Calculated properties

1. hexagonal LaCuSb (lanthanum copper antimonide) (P-6m2, hexagonal), at the lattice parameters of LaPtSb: PET-MAD-S 1.6 (machine-learned potential) (remark: without LO-TO splitting) highest zone-center phonon 167 cm-1
2. tetragonal WMo2Pt intermetallic (P42/mmc, tetragonal): GGA-PBEsol (remark: without LO-TO splitting) highest zone-center phonon 269 cm-1
3. rhombohedral AlCuSi2O6 (R32, rhombohedral): HSE06 (remark: without LO-TO splitting) highest zone-center phonon 894 cm-1
4. L12 HfPt3 (Pm-3m), -1.5% biaxial strain in the (001) plane: r²SCAN (remark: without LO-TO splitting) highest zone-center phonon 175 cm-1
5. rhombohedral AlGa6P3Sb4 (R3m, rhombohedral): r²SCAN (remark: without LO-TO splitting) highest zone-center phonon 359 cm-1
6. TiO2 (Pna21), -2% uniaxial strain along [010]: r²SCAN (remark: without LO-TO splitting) highest zone-center phonon 1011 cm-1 [experiment: unstrained TiO2 (P42/mnm): highest zone-centre phonon 828 cm⁻¹ (300 K, polarised Raman)]
7. GaAlP2 (Pmn21): GGA-PBEsol (remark: without LO-TO splitting) highest zone-center phonon 435 cm-1
8. tetragonal Sr2CuZnO4 (strontium copper zinc oxide) (P4/mmm, tetragonal), at the lattice parameters of Ba2CuZnO4: GGA-PBEsol (remark: without LO-TO splitting) highest zone-center phonon 710 cm-1